Simulation summary

Q: What does RPBE give for the neutral Sn vacancy (V_{Sn}) (next to 4 Sn) in ordered Ge0.125Sn0.875 [P-43m, no. 215] (32-atom host supercell)?
A: The density of electronic states g(E) within roughly 0.4 eV on either side of the Fermi level is 0.324 states/eV per atom.

Q: What does LDA give for the (010) surface of orthorhombic NiGe [Pnma] (3.5 Å film)?
A: The density of electronic states g(E) within roughly 0.4 eV on either side of the Fermi level is 0.688 states/eV per atom.

Q: What does PBE give for LaRu2Al2B [P4/mmm, no. 123]?
A: The density of electronic states g(E) within roughly 0.4 eV on either side of the Fermi level is 0.418 states/eV per atom.

Task: estimate the MS2 result for F incorporated on the O sublattice (F_{O}) (site 3 of 4) in a sheet of CuGaO2 (dopant: F, 25%).
Answer: density of electronic states g(E) within roughly 0.4 eV on either side of the Fermi level 0.293 states/eV per atom

Q: What does r2SCAN give for Fe incorporated on the Ir sublattice (Fe_{Ir}) in IrCuAl4 [R-3m, no. 166] (substitution level 1/4)?
A: The density of electronic states g(E) within roughly 0.4 eV on either side of the Fermi level is 0.384 states/eV per atom.

Q: What does PBE give for neutral H in an interstitial position (H_{i}) in Ta2PdS6 [C2/m, no. 12] (27-atom host supercell)?
A: The density of electronic states g(E) within roughly 0.4 eV on either side of the Fermi level is 0.166 states/eV per atom.

In the lab, Ni (Fm-3m) shows an ordered moment of 0.6 μB (for Ni, reduced to saturation at 0 K).
Q: What does revTPSS give for Ni (remark: doubtful: the cell isn't fully relaxed)?
A: The density of electronic states g(E) within roughly 0.4 eV on either side of the Fermi level is 1.374 states/eV per atom, the spin polarization P close to the Fermi level is -69.76 % and the maximum atom-resolved spin moment is 0.657 μ_B.

Task: estimate the RPBE result for the neutral Ti vacancy (V_{Ti}) in Ti2MnCo [Fm-3m, no. 225] (32-atom host supercell).
Answer: density of electronic states g(E) within roughly 0.4 eV on either side of the Fermi level 0.662 states/eV per atom

Q: What does PBEsol give for a neutral Cu antisite on the Si site (Cu_{Si}) in ZrCuSiAs [P4/nmm, no. 129] (32-atom host supercell)?
A: The density of electronic states g(E) within roughly 0.4 eV on either side of the Fermi level is 0.248 states/eV per atom.

Task: estimate the PBE result for a neutral N interstitial in AlB2-type TaB2 [P6/mmm] (under +0.75% of biaxial strain in the (0001) plane, 24-atom cell).
Answer: density of electronic states g(E) within roughly 0.4 eV on either side of the Fermi level 0.294 states/eV per atom

Q: What does LAK give for a neutral Pt antisite on the Ge site (Pt_{Ge}) in PtGe2 [Pnnm, no. 58] (24-atom host supercell)?
A: The density of electronic states g(E) within roughly 0.4 eV on either side of the Fermi level is 0.381 states/eV per atom.

Task: estimate the PBE result for C incorporated on the N sublattice (C_{N}) (next to 3 Ta and 3 Ti) in TiTaNb2N4 [P3m1, no. 156] (biaxial ε_∥ = +1.5% on (0001), 6.25% C).
Answer: density of electronic states g(E) within roughly 0.4 eV on either side of the Fermi level 0.320 states/eV per atom

Q: What does LDA give for CoNiAl2 [P4/mmm]?
A: The density of electronic states g(E) within roughly 0.4 eV on either side of the Fermi level is 0.575 states/eV per atom and the maximum atom-resolved spin moment is 0.000 μ_B.

Q: What does PBE give for Hf4Sn3 [P6/mmm, no. 191]?
A: The density of electronic states g(E) within roughly 0.4 eV on either side of the Fermi level is 0.610 states/eV per atom.

Task: estimate the r2SCAN result for C incorporated on the N sublattice (C_{N}) (site 3 of 3) in ordered Hf0.8Zr0.2N [C2/m, no. 12] (substitution level 1/15).
Answer: density of electronic states g(E) within roughly 0.4 eV on either side of the Fermi level 0.282 states/eV per atom

Q: What does PBE give for L12 LaSn3 [Pm-3m, no. 221]?
A: The density of electronic states g(E) within roughly 0.4 eV on either side of the Fermi level is 0.559 states/eV per atom.